First-principles data

Task: estimate the HSEsol result for HfTiO4 (space group Pc).
Answer: calculated smallest direct gap 4.669 eV

Q: What does WC give for ScGeBiTe₄ (space group R3m, No. 160)?
A: The calculated smallest direct gap is 0.827 eV.

Task: estimate the AM05 result for an aluminum substitutional on tin (Al_Sn) in HfZrGeSnO₈ (space group I-4, No. 82) (1/4 substitution).
Answer: calculated widest gap near the Fermi level 3.529 eV and calculated gap between filled and empty levels 0.000 eV

Q: What does rSCAN give for a neutral Mo-on-S antisite in MoSSe (space group P-6m2) (under +2% of biaxial strain in the (0001) plane, 24-atom cell, from the pure elements) (remark: doubtful: it includes the strain energy of another functional's geometry)?
A: The formation energy is 4.92 eV.

Q: What does DFT (PBEsol) give for Al substituting for Si (site 2 of 2) in coesite (SiO2) (space group C2/c) (1 in 8)?
A: The lattice constant a is 7.301 Å, the lattice constant b is 12.67 Å, the lattice constant c is 7.299 Å, the mean distance from the doped site to its 4 nearest neighbours is 1.739 Å and the change in volume per atom is 4.424 %.

Task: estimate the DFT (PBE) result for In₂Zn (space group I4/mcm, No. 140).
Answer: lowest optical phonon at the zone centre (negative if imaginary) 46.68 cm⁻¹

Task: estimate the rev-vdW-DF2 result for a sheet of MnFeSe2 (space group P-4m2) (4 layers).
Answer: work function 4.60 eV

Q: What does r2SCAN meta-GGA give for a slab cut parallel to the (10-10) plane of Ta₂C (ca. 8 Å thick)?
A: The work function is 3.73 eV.

Q: What does DFT (PBEsol) give for Ga₂LiNaTe₄ (space group I-4, No. 82)?
A: The hole mass (harmonic mean over directions) is 0.385 m_e, the shear modulus (Hill average) is 7.71 GPa, the Young's modulus (Hill average) is 21.10 GPa, the highest zone-centre vibration of the computed cell is 264.5 cm⁻¹, the Poisson's ratio (Hill average) is 0.368 and the longitudinal speed of sound in a polycrystal is 2.880 km/s.

Task: estimate the DFT (PBEsol) result for SnZrMn₂O₆ (space group R3, No. 146) (remark: not the ground state; doubtful).
Answer: hole mass (harmonic mean over directions) 5.518 m_e

Task: estimate the DFT (PBE) result for CoPtOSe (space group R3m, No. 160) (remark: doubtful).
Answer: density of states within about 0.2 eV of the Fermi level 0.428 states/eV per atom

Q: What does r2SCAN meta-GGA give for orthorhombic NiLi₂O₂?
A: The lattice constant a is 2.763 Å, the lattice constant b is 3.765 Å and the lattice constant c is 8.846 Å.
As measured, it has a = 2.779, b = 3.743, c = 9.026 Å (diffraction, on the paper's own axes).

Task: estimate the DFT (PBE) result for a neutral S vacancy (site 1 of 2) in WSSe (space group P-6m2) (48-atom cell).
Answer: calculated widest gap near the Fermi level 0.346 eV and calculated gap between filled and empty levels 0.346 eV
When WSSe (P3m1) is measured, the optical gap is 1.9 eV (film, 1 layer, 0 K, photoluminescence).

Task: estimate the DFT (PBEsol) result for a slab cut parallel to the (110) plane of CuGa₂ (roughly 10 Å in thickness, outermost Ga sites occupied by Pt).
Answer: density of states within about 0.2 eV of the Fermi level 0.466 states/eV per atom

Task: estimate the r2SCAN meta-GGA result for a neutral sodium-on-gold antisite (Na_Au) in NaAu₂ (space group Fd-3m, No. 227) (periodic cell with 24 atoms).
Answer: density of states within about 0.4 eV of the Fermi level 0.248 states/eV per atom

Task: estimate the PBE+D3(BJ) result for 1T-HfSe2 (space group P-3m1).
Answer: lattice constant a 3.715 Å, lattice constant c 6.067 Å, density 7.704 g/cm³, mean distance to the nearest neighbour 2.669 Å and mean spacing of the layers 6.067 Å
In experiments on it, a = 3.748, c = 6.159 Å (octahedral coordination) and the density is 7.46 g/cm³.

Q: What does DFT (PBE) give for FeMoP (space group Pnma, No. 62)?
A: The volume is 12.1 Å³ per atom.

Q: What does revPBE give for the (11-20) surface of RuIr (space group P-6m2) (9.5 Å film)?
A: The work function is 4.57 eV.

Q: What does DFT (PBEsol) give for the neutral sulfur vacancy (V_S) (next to 1 Nb and 2 W) in a sheet of WNbS₄ (periodic cell with 36 atoms)?
A: The density of states within about 0.4 eV of the Fermi level is 0.379 states/eV per atom.

Q: What does r2SCAN meta-GGA give for Sn substituting for Hg in CsHg2 (space group Fd-3m) (25% Sn) (remark: doubtful)?
A: The density of states within about 0.4 eV of the Fermi level is 0.454 states/eV per atom.

Task: estimate the DFT (PBE) result for a (110)-oriented surface of Cu₃Pt (space group Pmmm, No. 47) (film thickness 4.3 Å).
Answer: work function 5.17 eV

Q: What does WC give for CrTiO₄ (space group Pmn2₁, No. 31)?
A: The density of states within about 0.4 eV of the Fermi level is 0.181 states/eV per atom, the spin polarisation near the Fermi level is 99.94 % and the largest spin moment on one atom is 1.954 μB.

Task: estimate the DFT (PBE) result for a (100)-oriented surface of TiSiO₄ (space group Cmmm, No. 65) (film thickness 6.3 Å).
Answer: surface energy 0.35 J/m²

Q: What does r2SCAN meta-GGA give for a (100)-oriented surface of InScLi₂O₄ (space group I-4m2, No. 119) (film thickness 4.2 Å)?
A: The ionization energy is 5.47 eV.